Calculated properties

Calculations on alumotantite (AlTaO4) with derived from HSE06, and from the study of self-trapping (r2SCAN, with the carrier's self-interaction removed), with any spin-orbit correction yield a calculated E_g (incl. any SOC shift) − small electron polaron level depth of 4.07 eV. Calculations on K2TeO3 (space group P-3) with DFT-r2SCAN yield a depth of the hole polaron level of 1.72 eV and an E_ST (hole) of 0.627 eV. With DFT-r2SCAN, we obtain for tetragonal KMgAs (space group P4/nmm) a calculated bandgap of 1.8 eV. With r2SCAN+rVV10, we obtain for trigonal YCuTe2 (space group P3m1) an energy separation to the next conduction band at the CBM of 1.87 eV, a minimum energy spacing between the highest and second-highest valence bands near the band edge of 0.00 eV, a m_h* along the lightest direction of 0.28 mₑ, a maximum eigenvalue of the hole effective-mass tensor of 0.61 mₑ, an absolute VBM offset between spin channels of 0.00 eV and a separation ΔE between the top valence band and the next lower band at the hole band edge of 0.02 eV. When Fe2(SO4)3 (orthorhombic) is measured, the density is 3.1 g/cm³ (298 K). Calculations on monoclinic Fe2(SO4)3 (space group P21/c) with r2SCAN+U yield a mass per unit volume of 3.18 g/cc and a formation energy with respect to competing phases of -155 meV per atom. When Ho2S3 (monoclinic, P21/m) is measured, the density is 5.92 g/cm³. Calculations on orthorhombic Ho2S3 (space group Pnma) with DFT-r2SCAN yield a mass per unit volume of 6.67 g/cc and a formation energy with respect to competing phases of 21 meV per atom. With DFT-r2SCAN, we obtain for monoclinic TaAu5 (space group C2/m) a bulk modulus B of 156 GPa. With band alignment in G0W0 (on r2SCAN's bands), we obtain for the (001) surface plane of orthorhombic GaAlCl4 (space group Pnna) (remark: about 0.7 eV less on a face of like energy) a G₀W₀ ionisation potential (IP) of 9.02 eV and an EA (G0W0, most stable surface) of 2.21 eV. Calculations on the (112) surface of V20Si4C7P (space group Cmm2) with DFT-r2SCAN yield a surface formation energy of 2.9 J/m^2. With DFT-r2SCAN, we obtain for ScOsGe (space group P-62m) an elongation of the Wulff shape of 1, a particle flatness (Wulff model) of 1.16, an average surface energy of the equilibrium crystal shape of 2.017 J/m^2, a ΔE_f (5 nm particle) of -0.441 eV per atom and a Wulff shape sphericity Ψ of 0.95. With DFT-r2SCAN, we obtain for orthorhombic Zr2Rh5Al (space group Pbam) a total magnetic moment per atom of 0.0 μB/atom. Calculations on the (001) surface plane of Ruddlesden-Popper Ba2SnO4 with DFT-r2SCAN yield a semilocal electron affinity χ = E_vac − E_C of 0.57 eV and an E_vac − E_VBM (semilocal DFT) of 4.02 eV. Calculations on tetragonal Sr2OTe (space group P4/nmm) with r2SCAN+rVV10 yield a bulk modulus B of 49 GPa. With DFT-r2SCAN, we obtain for BaPt5 (space group P6/mmm) a bulk modulus B of 165 GPa. With r2SCAN+U, we obtain for monoclinic Mn15SnO4F24 (space group Cm) (remark: the magnetic order is undecided) a largest atom-resolved magnetic moment of 4.21 μB, a magnetization of 0.11 T and an energetic preference for ferromagnetism over the lowest-lying alternative ordering of -21 meV per magnetic atom. When La (Fm-3m) is measured, the volume is 37.30 Å³/atom (diffraction). Calculations on La (space group Im-3m) with DFT-r2SCAN yield a volume per atom of 38 Å^3/atom. Calculations on the (310) surface of InSbO3 (space group Pna21) with DFT-r2SCAN (remark: may be polar) yield a surface formation energy of 0.8 J/m^2. With DD-r2SCANH with spin-orbit coupling, we obtain for Al10Ge2O19 (space group Pm) a bandgap difference (lowest direct − fundamental, DD-r2SCANH) of 0.00 eV. With r2SCAN+rVV10, we obtain for orthorhombic Rb2CuTaS4 (space group Fddd) a bulk modulus B of 23 GPa. With DFT-r2SCAN, we obtain for orthorhombic Ca4Ni4Ge3 (space group Cmcm) an E_form of -0.5 eV per atom. With r2SCAN+rVV10, we obtain for tetragonal Mg2Cd3TeS4 (space group I-4m2) a total magnetic moment per atom of 0.0 μB/atom. With the study of a defect (r2SCAN, against HSE06's band edges), we obtain for nitrogen on the oxygen site in trigonal BaSr2O3 (space group P-3m1) an energy of formation of the defect with the Fermi energy at the gap centre, in the growth limit that favours it of 1.30 eV and an E_form (lowest-energy defect site, midgap E_F, growth conditions favouring the defect) of 1.30 eV. With r2SCAN+rVV10, we obtain for the (100) surface plane of tilasite (CaMg(AsO4)F) a surface formation energy of 0.8 J/m^2. With r2SCAN+rVV10, we obtain for orthorhombic AuIn32As7P24 (space group Cmm2) a volume per atom of 26 Å^3/atom.